| Formula | Space group | Case | Method | Remark | Result | expt. |
|---|---|---|---|---|---|---|
| ferroelectric lithium metaniobate | - | N replacing O (N_O), on 1 of 24 sublattice sites | HSE06@PBE | - | calculated widest gap in the density of states around EF 1.999 eV; calculated HOMO-LUMO gap 1.982 eV; net spin magnetic moment per cell 1 Bohr magnetons; largest single-site spin moment (m_max) 0.271 Bohr magnetons | undoped LiNbO3 (R3c): band gap = 4.09 eV (UV absorption edge) |
| scheelite-type hafnium germanate | - | neutral vacant O site (Va_O), supercell of 24 atoms | HSE06@PBE | - | calculated widest gap in the density of states around EF 4.059 eV; calculated HOMO-LUMO gap 4.059 eV | - |
| MoTe₂ (molybdenum(IV) telluride) | - | atomically thin sheet | HSE06 | - | calculated widest gap in the density of states around EF 1.735 eV; calculated HOMO-LUMO gap 1.735 eV | - |
| InPS₄ | I4̄ | - | HSE06@PBE | - | calculated widest gap in the density of states around EF 3.353 eV; calculated HOMO-LUMO gap 3.353 eV | band gap = 3.44 eV |
| ordered SnGe₀.₅Si₁.₅N₄ | Pm | neutral vacant Si site (Va_Si) (site 2 of 3), supercell of 28 atoms | PBE | - | calculated widest gap in the density of states around EF 0.867 eV; calculated HOMO-LUMO gap 0.000 eV | - |
| MgSn2O4 | Imma | - | PBEsol | - | calculated widest gap in the density of states around EF 0.723 eV; calculated HOMO-LUMO gap 0.723 eV | - |
| BN (boron nitride) | P6̄m2 | - | optB88-vdW | - | calculated widest gap in the density of states around EF 4.372 eV; calculated HOMO-LUMO gap 4.372 eV | optical gap = 6.04 eV (deep-UV cryogenic micro-photoluminescence of the exciton) |
| TiP₂S₆ | Fdd2 | neutral Ti interstitial (Tiᵢ), supercell of 36 atoms | HSE06 | doubtful | calculated widest gap in the density of states around EF 0.820 eV | - |
| BaSrZrGeO₆ | F4̄3m | La replacing Ba (La_Ba), on 1 of 4 sublattice sites | SCAN | - | calculated widest gap in the density of states around EF 4.734 eV; calculated HOMO-LUMO gap 0.000 eV | - |
| ordered Mg₀.₂₅Zn₀.₇₅O | Cm | - | HSE06+D4 | - | calculated widest gap in the density of states around EF 2.923 eV; calculated HOMO-LUMO gap 2.923 eV | Mg0.25Zn0.75O (alloy, wurtzite, P63mc): band gap = 3.8 eV (film, 300 K, optical absorption) |
| HfSi₇C₈ | Pm | neutral vacant Si site (Va_Si) (site 2 of 7), supercell of 32 atoms | r2SCAN | doubtful: the cell, or its vacuum, may be too small for this result | calculated widest gap in the density of states around EF 1.736 eV; calculated HOMO-LUMO gap 1.736 eV | - |
| ThTi2O6 | C2/c | neutral H interstitial, 36-atom cell | r2SCAN+D3(BJ) | - | calculated widest gap in the density of states around EF 3.166 eV; calculated HOMO-LUMO gap 0.519 eV | - |
| ordered AlP₀.₇₅As₀.₂₅ | Pm | neutral Al antisite on the P site (Al_P) (site 1 of 3), supercell of 32 atoms | r2SCAN | - | calculated widest gap in the density of states around EF 0.844 eV; calculated HOMO-LUMO gap 0.379 eV | - |
| SnSi₅Ge₆ | Cm | - | GFN1-xTB (tight binding) | - | calculated widest gap in the density of states around EF 0.307 eV; calculated HOMO-LUMO gap 0.307 eV | - |
| KNa2BN2 | I4/mmm | - | LAK | - | calculated widest gap in the density of states around EF 2.541 eV; calculated HOMO-LUMO gap 2.541 eV | - |
| ordered Sc₀.₅Al₀.₅N | C2/m | (112̄0) biaxial strain ε = +1% (a {110} plane of the underlying cubic structure) | RPBE | - | calculated widest gap in the density of states around EF 0.856 eV; calculated HOMO-LUMO gap 0.856 eV | - |
| ZnSiN2 | P3m1 | neutral Zn interstitial, 36-atom cell | SCAN | - | calculated widest gap in the density of states around EF 0.974 eV; calculated HOMO-LUMO gap 0.974 eV | - |
| β-cristobalite silicon(IV) oxide | I4̄2d | +1% biaxial strain in the (001) plane | HSE06 | - | calculated widest gap in the density of states around EF 7.477 eV; calculated HOMO-LUMO gap 7.477 eV | unstrained SiO2 (hexagonal, P3121): band gap = 8.9 eV (direct) |
| Ruddlesden–Popper Sr₃Ti₂O₇ | - | - | RPBE | - | calculated widest gap in the density of states around EF 1.987 eV; calculated HOMO-LUMO gap 1.987 eV | band gap = 3.44 eV (powder, 295 K, diffuse reflectance) |
| Li₂HfO₃ (lithium metahafnate) | C2/m | - | HSE06 | - | calculated widest gap in the density of states around EF 5.731 eV; calculated HOMO-LUMO gap 5.731 eV | - |
| InGa₂N₃ | P3m1 | - | PBE+D3 | - | calculated widest gap in the density of states around EF 0.429 eV; calculated HOMO-LUMO gap 0.429 eV | - |
| defect chalcopyrite cadmium gallium sulfide | I4̄ | - | PBEsol | - | calculated widest gap in the density of states around EF 2.107 eV; calculated HOMO-LUMO gap 2.107 eV | band gap = 3.44 eV (298 K, direct; nature of gap disputed, absorption) |
| Li₃Ag₃Cl₅Br | P3m1 | Au replacing Ag (Au_Ag) (site 1 of 3), on 1 of 9 sublattice sites | HSE06@PBE | - | calculated widest gap in the density of states around EF 2.278 eV; calculated HOMO-LUMO gap 2.278 eV | - |
| YSc₂Al₃N₆ | C2 | - | HSE06 | - | calculated widest gap in the density of states around EF 2.029 eV; calculated HOMO-LUMO gap 2.029 eV | - |